DFT results

In experiments on Al0.5Ga1.5O3 (alloy, monoclinic beta, C2/m), the band gap is 5.15 eV (film, XPS energy loss onset). At the DFT-PBE level, AlGa3O6 (R3) (+3% biaxial strain in the (0001) plane) shows a calculated electronic band gap of 2.44 eV.